crystal, symmetry, case, functional, remark, result, experimental value
alpha-Ta2C, P-3m1, +1.5% biaxial strain in the (11-20) plane, DFT-PBEsol, doubtful, average band velocity magnitude at E_F 3.855 10⁵ m/s, -
trigonal BaCaAg₂As₂, "P-3m1, No. 164", "uniaxial strain ∥ [11-20]: +1.5%, transverse dimensions constant", DFT-HSE06, -, "calculated direct gap E_g,dir 0.439 eV; E_strained − E_unstrained 2.765 meV atom⁻¹; uniaxial normal stress (compression negative) 1.806 GPa", -
BaIrPb, P4/nmm, at 4 GPa, BLYP, -, N(E) within ~0.2 eV of E_F 0.668 states/eV per atom, -
tetragonal Ag₆ZnGa, "P4/mmm, No. 123", -, PBEsol+D3(BJ), -, ΔH_f -0.04 eV/atom, -
orthorhombic BaPb₄Te₅, "Immm, No. 71", -, SOGGA, doubtful, electron effective mass m* 0.16 m0, -
orthorhombic Ba₂ZnBi₂, "Ibam, No. 72", -2.4% uniaxial strain parallel to [010], DFT-PBEsol, -, mean atomic volume 35.8 Å³/atom, "unstrained Ba2ZnBi2 (Ibam): volume 36.96 Å³/atom (200 K, diffraction)"
IrCo2GeSi2, Amm2, -, PET-OMat-S (machine-learned potential), without LO-TO splitting, top zone-centre optical mode 318 cm-1, -
orthorhombic TiTaRe₂Mo₂, "Imm2, No. 44", pressurized to 20 GPa, DFT-r2SCAN, -, mean atomic volume 15.5 Å³/atom, -
monoclinic SbIn₃O₆, "P2₁/m, No. 11", -, DFT-HSE06, -, "calculated direct gap E_g,dir 2.023 eV", -
fluorite-type SiO2, Fm-3m, -, DD-PBE0, -, calculated E_g 4.39 eV, "SiO2 (amorphous, fused silica): band gap 9.0 eV (298 K)"
Nb2CoAl4, Cm, no spin, DFT (LDA), -, calculated E_g 0.00 eV, -
monoclinic Mg₄NiPtS₈, "C2/m, No. 12", -, DFT-r2SCAN, -, shortest bond length from S to its first coordination sphere 2.296 Å; longest S–neighbour distance in the first coordination sphere 2.590 Å, -
tetragonal Ti₃Cu₄, "I4/mmm, No. 139", -2.4% equibiaxial strain in (001), DFT (LDA), -, magnetization M 0.02 μ_B/atom, -
tetragonal Sn₂TeO₅, "P-42₁c, No. 114", -, HISS, -, "calculated direct gap E_g,dir 2.405 eV", -
tetragonal CoPt₂Ni₃Si₆, "P4mm, No. 99", +1% uniaxial strain parallel to [110], SG4, -, N(E) within ~0.4 eV of E_F 0.300 states/eV per atom; E_strained − E_unstrained 1.110 meV atom⁻¹; uniaxial normal stress (compression negative) 2.938 GPa, -
TiCo, Pm-3m, -1% biaxial strain in the (110) plane, rev-vdW-DF2, -, N(E) within ~0.2 eV of E_F 1.227 states/eV per atom; average band velocity magnitude at E_F 3.191 10⁵ m/s; spin polarisation in the vicinity of the Fermi level 4.60 %; largest single-site spin moment (m_max) 0.624 μB, -